Calculated properties

compound	space group	system	measured	functional	remark	result
HfMo2N3	C2/m	-	-	PET-OMat-S (machine-learned potential)	-	formation energy from the elements -0.79 eV/atom
Cd2BiI	-	sheet	-	PBE	-	formation energy from the elements -0.18 eV/atom
B2 NiAl	Pm-3m	-	volume = 11.96 Å³/atom (diffraction)	PBEsol	-	cell volume per atom 11.8 Å³/atom
Ba2HfRuO6	P4/mmm	-0.8% biaxial strain in the (001) plane	-	LDA	not the ground state	density of states within about 0.2 eV of the Fermi energy 0.451 states/eV per atom; degree of spin polarisation around E_F 2.22 %; maximum site-projected spin moment 0.072 Bohr magnetons